TiNiSi4 (P2/c); MACE-MPA-0 (machine-learned potential); lowest optical phonon at the zone centre (negative if imaginary) -80.83 cm⁻¹
SrBaRu2O6 (Fm-3m), -3% biaxial strain in the (001) plane; SevenNet-0 (machine-learned potential); energy relative to the unstrained cell 14.24 meV/atom; mean in-plane stress, positive in tension -6.274 GPa
SiGe (P63/mmc); SCAN; energy of formation 0.45 eV per atom
MoReS₄ (R3m); PBE+D3(BJ); volume 17.1 Å³ per atom
VMnB₈ (P2/m); PET-OMat-S (machine-learned potential) (remark: without LO-TO splitting); top optical phonon 901 cm⁻¹
Nb₂Se₅ (I4/mmm), at 4 GPa; RPBE; density of states within about 0.2 eV of the Fermi level 0.489 states/eV per atom
Na₆Cl₅I (Cmmm); DFT (PBE); theoretical band gap 4.73 eV
MoSi₄C₅ (P3m1), +2.4% uniaxial strain along [11-20]; DFT (PBEsol); mean transverse strain -0.507 %
WMoN2 (P-3m1), +3% biaxial strain in the (0001) plane, other dimensions held; r2SCAN meta-GGA; density of states within about 0.2 eV of the Fermi level 0.460 states/eV per atom; mean Fermi velocity 6.952 10⁵ m/s
SnWTe₈ (P422); r2SCAN meta-GGA (remark: doubtful: it includes the strain energy of another functional's geometry); energy of formation 0.09 eV per atom
InGaS3 (R32); r2SCAN meta-GGA; elastic Debye temperature 312.0 K
Ca3PTaO7 (I4mm); PBE+D3(BJ); energy of formation -2.63 eV per atom
Sc₂InN₃ (P4/mmm); DFT (PBE); theoretical smallest direct gap 0.362 eV
GaAl4P5 (R3m); DFT (PBEsol) (remark: without LO-TO splitting); top optical phonon 470 cm⁻¹
MnNiB₂P₂ (Pm); DFT-LDA; net moment 0.27 μB per atom
γ-InSe (R3m), +1.6% uniaxial strain along [11-20]; DFT-LDA (remark: doubtful: the gap is so narrow that the bands may be crossed or inverted); theoretical smallest direct gap 0.087 eV [experimental value: unstrained InSe (rhombohedral, R3m): smallest direct gap 1.35 eV]
theta-CuGa₂; r2SCAN meta-GGA; density of states within about 0.2 eV of the Fermi level 0.243 states/eV per atom; mean Fermi velocity 11.12 10⁵ m/s
TaVSi₂ (R3̄m); DFT (PBEsol); volume 15.4 Å³ per atom
L12 Fe₃Pt (Pm3̄m); revPBE; net moment 2.13 μB per atom [experimental value: saturation moment per atom 2.2 μB (Cu3Au (L1_2) type, ordered, extrapolated to 0 K, magnetization)]
Co₄N (Pm3̄m), spins ferromagnetic; DFT (PBEsol); lattice constant a 3.670 Å; density 8.387 g/cm³; mean distance to the nearest neighbour 1.987 Å [experimental value: Co4N (Pm-3m): a = 3.738 Å]
rhombohedral Al₄C₃, -2% uniaxial strain along [0001]; DFT (PBEsol); energy relative to the unstrained cell 5.268 meV/atom; uniaxial stress, positive in tension -7.466 GPa
ordered Cd₀.₅Hg₀.₅Se₀.₂₅Te₀.₇₅ (R3m), +1.5% biaxial strain in the (0001) plane; r2SCAN+D3(BJ) (remark: doubtful: the gap is so narrow that the bands may be crossed or inverted); theoretical smallest direct gap 0.060 eV
GeBiSb₃Se₇ (P3m1); rVV10; volume 27.8 Å³ per atom
ordered In₀.₂Ga₀.₈As₀.₂Sb₀.₈ (R3m), +1% biaxial strain in the (11-20) plane; DFT (PBE); lattice constant a 4.418 Å; lattice constant c 54.45 Å; density 5.213 g/cm³; mean distance to the nearest neighbour 2.665 Å; shortest distance from Ga to its first shell of neighbours 2.514 Å; longest distance from Ga to its first shell of neighbours 2.714 Å
T′-La2PdO4 (I4/mmm); vdW-DF-cx; volume 14.5 Å³ per atom [experimental value: volume 14.82 Å³/atom (diffraction)]
MoAg (P2₁/m); PET-OMat-S (machine-learned potential); volume 16.7 Å³ per atom
antifluorite Li₂S; DFT (PBE); static permittivity 7.7
FeCo9 (P-6m2), at 4.5 GPa; WC; net moment 1.60 μB per atom
CaMgCuO₃ (Imm2), at 8 GPa; DFT (PBEsol); volume 10.5 Å³ per atom
Cs₂AgSbI₆ (P4/mmm); PBE+D3; bulk modulus 19 GPa
GaTeCl, two-dimensional structure; HSE06 hybrid DFT; theoretical band gap 3.26 eV
W3MoO12 (P4), -0.5% biaxial strain in the (001) plane; DFT (PBEsol); lattice constant a 5.214 Å; lattice constant c 7.893 Å; density 6.497 g/cm³; mean distance to the nearest neighbour 1.825 Å; shortest distance from W to its first shell of neighbours 1.752 Å; longest distance from W to its first shell of neighbours 1.902 Å